DFT results

NaBa17Ca9O27 [Cm, No. 8] by PBE0 => mean atomic volume 18.3 Å³/atom
MgSc2S4 thiospinel by r2SCAN+rVV10 => mean atomic volume 21.4 Å³/atom; vs observed: volume = 21.43 Å³/atom (diffraction)
K3AsS4 [I-43m, No. 217], spin-unpolarized by HSEsol => mean atomic volume 27.4 Å³/atom
Pd6AuZn [Fm-3m] by DFT (r2SCAN) => mean atomic volume 15.0 Å³/atom
NaCa4Ti4NbSi5O25 [P1, No. 1] by r2SCAN+U => mean atomic volume 11.7 Å³/atom
CdBe2Se3 [Cmc21] by hybrid DFT (HSE06) => mean atomic volume 20.2 Å³/atom
CdAlAsSe [R3m, No. 160] by r2SCAN+rVV10 => mean atomic volume 25.1 Å³/atom
ScCl [Fm-3m, No. 225], spin-unpolarized by DFT (r2SCAN) => mean atomic volume 17.7 Å³/atom
Sr2GaMoO6 [I4/m, No. 87] by r2SCAN+U => mean atomic volume 12.1 Å³/atom
Na7LiSr8Mn8H48 [Cm, No. 8] by DFT (r2SCAN) => mean atomic volume 11.2 Å³/atom
ZnSb2Te4 [R-3m, No. 166] by r2SCAN+D4 => mean atomic volume 30.3 Å³/atom
ScZr2In [I4/mmm, No. 139] by DFT (PBEsol) => mean atomic volume 21.6 Å³/atom